According to SevenNet-0 (machine-learned potential), the barium lead tin oxide BaPbSn2O6 [P42/mcm] has a formation energy of -1.8 eV per atom.
At the MACE-MPA-0 (machine-learned potential) level, intermetallic Au2CuSn3 [C2/m] shows a formation energy of -0.1 eV per atom.
At the PBE+D3(BJ) level, TiNbS3Se [P3m1] shows a formation energy of -1.2 eV per atom.
According to GGA-PBEsol, intermetallic LaGa2 [P6/mmm] has a formation energy of -0.7 eV per atom. When LaGa2 (P6/mmm) is measured, the formation enthalpy is -208 kJ/mol (give or take 0.025, by direct synthesis calorimetry).
According to PET-MAD-S 1.6+D3(BJ) (machine-learned potential), Sr2TeCl2 [Ibam] has a formation energy of -2.4 eV per atom.
According to GGA-PBEsol, Sr2TiGeO6 [Fm-3m] has a formation energy of -2.9 eV per atom.
At the GGA-PBEsol level, the strontium aluminum titanium oxide SrAl2TiO6 [R32] shows a formation energy of -2.9 eV per atom.
According to GGA-PBE, CSiO4 [P-3m1] has a formation energy of -1.4 eV per atom.
According to SevenNet-0 (machine-learned potential), CuNiSn2 [P-3m1] has a formation energy of -0.2 eV per atom.
At the GGA-PBE level, BaSrOS [P4/mmm] shows a formation energy of -2.2 eV per atom.
According to GGA-PBE, MgCu2SiO4 [P-3m1] has a formation energy of -1.3 eV per atom.
At the SevenNet-l3i5 (machine-learned potential) level, Cu6GeGa [Pmm2] shows a formation energy of -0.1 eV per atom.
According to PET-OMAD-S (machine-learned potential), the zirconium titanium nitride Zr2Ti3N5 [C2/m] has a formation energy of -1.9 eV per atom.
At the MACE-MPA-0 (machine-learned potential) level, zinc metastannate [Pca21] shows a formation energy of -1.6 eV per atom.
According to RPBE, NbRu2Ir [Fm-3m] has a formation energy of 0.1 eV per atom.
According to MACE-MPA-0 (machine-learned potential), the potassium gold copper oxide K6AuCuO2 [P-6m2] has a formation energy of -0.6 eV per atom.
At the PET-MAD-S 1.6 (machine-learned potential) level, Ni3Sn-type Mg3Cd shows a formation energy of -0.1 eV per atom. Experimentally, it has a formation enthalpy of -22.6 kJ/mol for Mg3Cd (298 K).
According to DFT-LDA, Sc2Ge2Te5 [P-3m1] (P-3m1 order with 14% unlike pairs) (remark: doubtful: it includes the strain energy of another functional's geometry) has a formation energy of -0.7 eV per atom.
At the GGA-PBE level, intermetallic Ho2CoIn8 [P4/mmm] shows a formation energy of -0.3 eV per atom.
According to GGA-PBE, the barium strontium hafnium sulfide BaSrHf2S6 [P-6m2] has a formation energy of -1.7 eV per atom.
According to r²SCAN, the calcium aluminum zirconium oxide CaAl2ZrO6 [P4/mmm] has a formation energy of -3.2 eV per atom.
According to SevenNet-0 (machine-learned potential), the zinc scandium gallium carbide ZnScGaC2 [P-4m2] has a formation energy of 0.3 eV per atom.
According to rev-vdW-DF2, ReSTe [P-6m2] has a formation energy of -0.1 eV per atom.
According to rSCAN, Ga3PAs2 [P3m1] has a formation energy of -0.5 eV per atom.